Simulation summary

Q: What does LDA give for Ga₂AlSbAs₂ (Cm) ((001) plane strained biaxially by -1%)?
A: The volume per atom is 23.7 Å^3/atom.

Q: What does PBEsol give for VTaNbC₃ (Cm)?
A: The volume per atom is 10.3 Å^3/atom.

Task: estimate the PET-OMat-S (machine-learned potential) result for ordered Na₀.₅Li₀.₅Se (P6₃/mmc).
Answer: volume per atom 22.6 Å^3/atom

Task: estimate the PBEsol result for InGa₂SbBi₂ (P3m1) ((0001) plane strained biaxially by +1.5%).
Answer: volume per atom 33.4 Å^3/atom

Q: What does PBE+D3(BJ) give for WVS₃Se (P3m1)?
A: The volume per atom is 17.6 Å^3/atom.

Task: estimate the MACE-MPA-0 (machine-learned potential) result for FeCo₂Te₄ (C2/m).
Answer: volume per atom 20.2 Å^3/atom

Task: estimate the PBE result for ZrSiC₂ (R3m).
Answer: volume per atom 13.4 Å^3/atom

Q: What does PET-OMat-S+D3(BJ) (machine-learned potential) give for rutile TiO2 (P42/mnm) (-2% biaxial strain in the (001) plane)?
A: The volume per atom is 10.2 Å^3/atom.
When unstrained TiO2 (P42/mnm) is measured, the volume is 10.41 Å³/atom (diffraction).

Task: estimate the PBEsol result for Bi₂P₂Te₃ (R-3m).
Answer: volume per atom 27.0 Å^3/atom

Q: What does MACE-MPA-0 (machine-learned potential) give for Ag₃Br₂I (I4/mmm)?
A: The volume per atom is 26.6 Å^3/atom.

Task: estimate the PBE result for CuCrSe2 (R-3m).
Answer: volume per atom 17.9 Å^3/atom
As measured, CuCrSe2 (R3m) has a volume of 18.89 Å³/atom (diffraction).

Q: What does PBEsol give for Ba₂FeNbO₆ (P4/mmm)?
A: The volume per atom is 13.2 Å^3/atom.

Q: What does PET-MAD-S 1.6 (machine-learned potential) give for Rb2Mg2SbBi (P4mm) (+2% uniaxial strain along [001])?
A: The volume per atom is 35.1 Å^3/atom.

Task: estimate the PBE result for Fe₃CoNi₂ (Pmmm) (pressure: 7.5 GPa).
Answer: volume per atom 10.9 Å^3/atom

Task: estimate the optB88-vdW result for ordered Mo₀.₂₅W₀.₇₅ (Fm-3m) ((001) plane strained biaxially by -2%).
Answer: volume per atom 15.6 Å^3/atom

Q: What does PET-OMat-S+D3(BJ) (machine-learned potential) give for ordered Ga₀.₅Sc₀.₅N (P3m1)?
A: The volume per atom is 12.9 Å^3/atom.

Task: estimate the r2SCAN result for BaAl₄ (I4/mmm).
Answer: volume per atom 23.6 Å^3/atom

Q: What does PET-MAD-S 1.6+D3(BJ) (machine-learned potential) give for ordered Hf₀.₅Ti₀.₅O₂ (Pmn2₁)?
A: The volume per atom is 18.6 Å^3/atom.

Q: What does PBEsol give for B2 TiRu?
A: The volume per atom is 14.1 Å^3/atom.
In experiments on it, the volume is 14.42 Å³/atom (diffraction).

Task: estimate the PET-OMat-S (machine-learned potential) result for Co₃Pt₂Ni₃ (P4mm).
Answer: volume per atom 12.1 Å^3/atom

Q: What does MEAM (force field) give for MnFeCo₃Ni₃ (P-4m2) ((001) plane strained biaxially by +2%)?
A: The volume per atom is 11.4 Å^3/atom.

Task: estimate the MACE-MPA-0 (machine-learned potential) result for PbSnO₃ (R32).
Answer: volume per atom 15.4 Å^3/atom
Experiment gives PbSnO3 (Fd-3m) a volume of 15.39 Å³/atom (diffraction).

Task: estimate the PBE result for BeZnS2 (P3m1) (-3% biaxial strain in the (0001) plane).
Answer: volume per atom 16.5 Å^3/atom

Task: estimate the MACE-MPA-0 (machine-learned potential) result for Pt2Au2CdGe (P-6m2).
Answer: volume per atom 17.6 Å^3/atom

Task: estimate the PBEsol result for Co₄Cu (Cm) (-1% uniaxial deformation along [100]).
Answer: volume per atom 10.5 Å^3/atom

Q: What does LDA give for HfZrSe₂Te₂ (Pm)?
A: The volume per atom is 25.8 Å^3/atom.

Q: What does r2SCAN+rVV10 give for PbSiGe₂ (P-4m2)?
A: The volume per atom is 25.9 Å^3/atom.

Q: What does PBEsol give for α-cristobalite GeO₂ (P4₁2₁2)?
A: The volume per atom is 14.9 Å^3/atom.
In the lab, GeO2 (P42/mnm) shows a volume of 9.22 Å³/atom (diffraction).

Task: estimate the PET-OMAD-S (machine-learned potential) result for Hf₂W₅N₇ (C2/m).
Answer: volume per atom 10.5 Å^3/atom

Task: estimate the PET-OMAD-S+D3(BJ) (machine-learned potential) result for ordered InSe₀.₇₅S₀.₂₅ (P3m1) (0% unlike-species pairs, P3m1 ordering).
Answer: volume per atom 26.6 Å^3/atom

Task: estimate the PBE result for FePt₂Ni (P4/mmm) (-1.2% uniaxial deformation along [001]).
Answer: volume per atom 13.6 Å^3/atom

Task: estimate the rVV10 result for In4S3Te3 (C2/m).
Answer: volume per atom 28.7 Å^3/atom